| Formula | Symmetry | System | Method | Remark | Highest-frequency Γ mode without LO–TO splitting [cm⁻¹] | measured |
|---|---|---|---|---|---|---|
| Ga$_3$AlNAs$_3$ | Pm | +0.5% biaxial strain parallel to (001) | r²SCAN | without LO-TO splitting | 512 | - |
| LiBaZnF$_6$ | P312 | - | PET-MAD-S 1.6 (machine-learned potential) | without LO-TO splitting | 488 | - |
| BiSeBr | P2$_1$/m | - | rVV10 | without LO-TO splitting | 171 | BiSeBr (Pnma): highest zone-centre phonon 180 cm⁻¹ (film, Raman) |
| CaZnAl | P$\bar{6}$2m | - | PET-MAD-S 1.6 (machine-learned potential) | without LO-TO splitting | 269 | - |
| MoO$_3$ | P6$_3$ | - | GGA-PBEsol | without LO-TO splitting | 967 | MoO3 (Pnma): highest zone-centre phonon 1000 cm⁻¹ (298 K, b_u Mo-O1 stretch, infrared spectroscopy) |
| InAl4P3As2 | Imm2 | -3.6% biaxial strain in the (001) plane | GFN1-xTB (tight binding) | without LO-TO splitting | 440 | - |
| BaSrLaRuO$_6$ | R3 | - | r²SCAN | not the ground state; without LO-TO splitting | 729 | - |
| Sc$_3$PtIn$_2$ | P4/mmm | - | BLYP | without LO-TO splitting | 229 | - |
| Zn2SiO4 | I-42d | at 6 GPa | r2SCAN+D3(BJ)-ATM | without LO-TO splitting | 965 | - |
| LaInTe$_2$ | R3m | uniaxial strain ε = -2% along [11$\bar{2}$0] | r²SCAN | without LO-TO splitting | 136 | - |
| FeTaF$_6$ | Fm$\bar{3}$m | uniaxial strain ε = -2% along [001] | GGA-PBEsol | without LO-TO splitting | 599 | - |
| GeSi$_2$ | Imma | - | GGA-PBEsol | without LO-TO splitting | 495 | - |